ordered NbSe0.5Te1.5, 2D sheet | r2SCAN meta-GGA (remark: doubtful) | workfunction: 5.20 eV
PtIr (R-3m), (11-20) surface plane, film thickness 6.9 Å | DFT (PBE) | workfunction: 5.12 eV
HfTaN2 (P-6m2), (11-20) surface plane, film thickness 6.0 Å | DFT (PBEsol) | workfunction: 4.11 eV
4H-NbSe2, 2D sheet, thickness of 4 layers | r2SCAN+D3(BJ) | workfunction: 5.75 eV; vs experiment: NbSe2 (P63/mmc): work function = 5.9 eV
K, (111) thin film, thickness ≈ 12 Å | DFT (PBE) | workfunction: 2.19 eV
TaW (Pm-3m), (110) surface plane, film thickness 6.9 Å | r2SCAN meta-GGA | workfunction: 4.85 eV
NbSnS4 (P2/m), 2D sheet, thickness of 2 layers | DFT-LDA | workfunction: 5.99 eV
TaWO4 (Cmmm), (010) surface plane, film thickness 7.1 Å | DFT-LDA | workfunction: 5.56 eV
TaTe2 (P6_3/mmc), 2D sheet, thickness of 2 layers | PBE+D3(BJ) (remark: doubtful) | workfunction: 5.00 eV
ordered Ta0.5Nb0.5As0.5P0.5 (Imm2), (100) surface plane, film thickness 6.7 Å | RPBE | workfunction: 4.26 eV
Fe5CoNi2 (Cmm2), (010) surface plane, film thickness 5.8 Å | vdW-DF-cx | workfunction: 4.75 eV
TaNbCN (Cm), (010) surface plane, film thickness 7.5 Å | DFT-LDA | workfunction: 4.06 eV
FeNiSi2 (P2_1), (001) surface plane, film thickness 13.4 Å | DFT-LDA (remark: doubtful) | workfunction: 4.80 eV
Nb3Sn, (111) thin film, ~7 Å thick, outermost Sn replaced by Au | rVV10 | workfunction: 4.84 eV
CoNi2 (P-3m1), (0001) surface, 6.0 Å film | DFT (PBEsol) | workfunction: 4.96 eV
Pt3Pd2 (C2/m), (001) surface, 8.7 Å film | DFT (PBEsol) | workfunction: 5.02 eV
Au5Ag, (100) thin film, slab thickness ca. 14 Å, Miller indices {111} referred to the underlying cubic lattice | DFT (PBEsol) | workfunction: 4.98 eV
cubic ZrC, (001) surface plane, film thickness 4.7 Å | DFT (PBE) (remark: doubtful) | workfunction: 2.97 eV; vs experiment: ZrC (Fm-3m): work function = 3.8 eV
Ta3Mo3N4 (P4mm), (110) surface plane, film thickness 4.3 Å | DFT (PBE) | workfunction: 3.50 eV
TiNbSi4 (Amm2), (010) surface, 7.0 Å film | DFT (PBE) | workfunction: 4.54 eV
FePd (P6_3/mmc), (10-10) surface plane, film thickness 7.0 Å | DFT (PBEsol) | workfunction: 4.90 eV
Hf4PtCd (C2/m), (100) surface, 16.9 Å film | DFT (PBEsol) | workfunction: 4.16 eV
W3Ge2Si4 (C2/m), (010) surface plane, film thickness 6.9 Å | DFT (PBEsol) | workfunction: 4.41 eV
MgW, (100) film, about 12 Å thick | DFT (PBE) | workfunction: 3.61 eV
NbS2 (R-3m), sheet, 1 layer | PBE+D3(BJ) | workfunction: 5.28 eV
IrNiGaBi (Pmn2_1), (100) surface plane, film thickness 5.9 Å | DFT-LDA | workfunction: 4.64 eV
TaNb2N3 (Cm), (010) surface, 5.9 Å film | r2SCAN meta-GGA | workfunction: 4.25 eV
TaWMoSi6 (Fmm2), (100) surface plane, film thickness 4.6 Å | DFT (PBEsol) | workfunction: 4.55 eV
LaAu2, (110) thin film, ~8 Å thick, outermost Au replaced by In | r2SCAN meta-GGA | workfunction: 3.45 eV
ordered W0.5Mo0.5 (Cmmm), (100) surface plane, film thickness 9.5 Å | rev-vdW-DF2 | workfunction: 4.33 eV
ordered InSe0.5S0.5, Sb_{Se} in a sheet, Sb doping level: 25% | DFT (PBE) (remark: doubtful) | workfunction: 5.28 eV
ordered W0.5Mo0.5Te2 (Pmn2_1), 2D sheet, thickness of 3 layers | DFT (PBE) | workfunction: 4.30 eV